| Compound | Space group | Method | Remark | Volume [Å³ per atom] | observed |
|---|---|---|---|---|---|
| ScSeCl | Pmmn | HSE06+D3 | - | 25.4 | - |
| Au8Ag3 | C2/m | EAM (force field) | - | 16.8 | - |
| ZrSeTe | P63mc | rVV10 | - | 29.3 | - |
| Nb-V-Co compound NbVCo$_2$ | P4/mmm | PET-OMat-S (machine-learned potential) | - | 13.2 | - |
| scandium indium oxide (Sc$_4$In$_2$O) | I4/mmm | r²SCAN | - | 20.5 | - |
| HfZr$_3$CN$_2$ | C2 | PET-MAD-S 1.6 (machine-learned potential) | - | 14.1 | - |
| InAl4N5 | I4/m | LDA | - | 9.0 | - |
| Li2RuSnO6 | Pnn2 | r²SCAN | - | 10.8 | - |
| Sc8Se5S | Immm | MACE-MPA-0 (machine-learned potential) | - | 21.5 | - |
| Mn2Pd3 | I4/mmm | r²SCAN | not the ground state | 15.0 | - |
| molybdenum zirconium nitride (MoZr$_2$N$_3$) | P2$_1$/m | r²SCAN | - | 11.4 | - |
| L12 TiPt3 | Pm-3m | GGA-PBEsol | - | 14.8 | volume = 14.80 Å³/atom (diffraction) |
| V3WB8 | P6/mmm | MACE-MPA-0 (machine-learned potential) | - | 8.1 | - |
| Co4Se4BrCl3 | P1 | rVV10 | doubtful: it relaxed to a cell whose proportions differ from the given one's by over 8% | 19.8 | - |
| KAsF4 | C2 | PBEsol+D3(BJ) | - | 16.0 | - |
| Cu2SO5 | C2/m | PET-OMat-S (machine-learned potential) | - | 12.5 | volume = 11.94 Å³/atom (diffraction) |